compound  space group  method  remark  result  observed
Br2 La1 S2 Sb1  P2₁/c, No. 14  RPBE  it relaxed far from the starting structure  lattice constant a 8.815 Å; lattice constant b 9.543 Å; lattice constant c 21.925 Å; cell angle β 102.58 degrees  -
B4 Fe3 Gd1 O12  R32, No. 155  r2SCAN+D3  -  lattice constant a 9.557 Å; lattice constant c 7.555 Å  a = 9.52, c = 7.544 Å (297 K, diffraction)
Ce3Al  P63/mmc  RPBE  -  lattice constant a 6.805 Å; lattice constant c 5.382 Å  a = 7, c = 5.42 Å (polycrystal, X-ray diffraction)
NaLuS2  R-3m  MS2  -  lattice constant a 3.865 Å; lattice constant c 19.780 Å  a = 3.891, c = 19.85 Å (300 K, diffraction)
LaTi2Al20  Fd-3m  optB86b-vdW  -  lattice constant a 14.715 Å  a = 14.771 Å (298 K, diffraction)
rock-salt AgBr  Fm-3m  revPBE  -  lattice constant a 5.948 Å  a = 5.77 Å (sodium chloride structure, 298 K)
Cl1 O1 Ti1  Pmmn, No. 59  GGA-PBEsol  -  lattice constant a 3.207 Å; lattice constant b 3.970 Å; lattice constant c 7.982 Å  a = 3.354 Å (295 K, powder X-ray Rietveld refinement, on the paper's own axes)
NbAu2  P6/mmm  r²SCAN  -  lattice constant a 4.662 Å; lattice constant c 2.743 Å  a = 4.61, c = 2.72 Å (diffraction)
Cu1 La1 O1 S1  P4/nmm, No. 129  GGA-PBE  -  lattice constant a 3.994 Å; lattice constant c 8.561 Å  a = 3.999, c = 8.53 Å (X-ray diffraction)
L12-ordered Fe₃Pt  -  revTPSS  -  lattice constant a 3.687 Å  a = 3.76 Å (cP4)
cadmium thiogallate (CdGa₂S₄)  -  rVV10  -  lattice constant a 5.602 Å; lattice constant c 10.350 Å  a = 5.577, c = 10.08 Å (thiogallate)
epsilon-Cu₃Sn  Cmcm, No. 63  r2SCAN+D4  -  lattice constant a 5.455 Å; lattice constant b 47.584 Å; lattice constant c 4.262 Å  a = 5.52, b = 47.79, c = 4.333 Å (293 K, diffraction, on the paper's own axes)
ruthenium germanide Ru₂Ge₃  P4̄c2, No. 116  MS2  -  lattice constant a 5.693 Å; lattice constant c 9.222 Å  a = 5.709 Å (tetragonal Ru2Si3 type, x-ray diffraction)
α-KYbW₂O₈  -  GGA-PBEsol  -  lattice constant a 10.637 Å; lattice constant b 10.290 Å; lattice constant c 7.454 Å; cell angle β 130.81 degrees  -
Fe3P  I-4  r2SCAN0  -  lattice constant a 9.305 Å; lattice constant c 4.757 Å  a = 9.1, c = 4.45 Å (tetragonal)
LiGdF4  I41/a  BEEF-vdW  -  lattice constant a 5.311 Å; lattice constant c 11.178 Å  -
copper zinc tin selenide Cu₂ZnSnSe₄  I4̄2m, No. 121  HSE  -  lattice constant a 5.714 Å; lattice constant c 11.490 Å  a = 5.681, c = 11.34 Å (stannite, 300 K)
copper manganese oxide CuMnO₂  C2/m, No. 12  HSE  -  lattice constant a 5.680 Å; lattice constant b 2.875 Å; lattice constant c 5.876 Å; cell angle β 104.09 degrees  a = 5.592, b = 2.883, c = 5.892 Å (on the paper's own axes)
alpha-WC  -  OFR2  -  lattice constant a 2.909 Å; lattice constant c 2.838 Å  a = 2.907, c = 2.837 Å (hexagonal)
cadmium rhenium oxide Cd₂Re₂O₇  Fd3̄m, No. 227  MS2  -  lattice constant a 10.221 Å  a = 10.226 Å (Ca2Nb2O7 type, 298 K)
C40 VSi₂  P6₄22, No. 181  optB88-vdW  -  lattice constant a 4.588 Å; lattice constant c 6.377 Å  a = 4.571 Å (hexagonal)
fcc Cu  -  r2SCANh  -  lattice constant a 3.583 Å  a = 3.61 Å (cubic)
intermetallic Nb₃Au  Pm3̄n, No. 223  OFR2  -  lattice constant a 5.197 Å  a = 5.203 Å
fluorite-type AuGa₂  -  r2SCANh  -  lattice constant a 6.070 Å  a = 6.075 Å (fluorite type)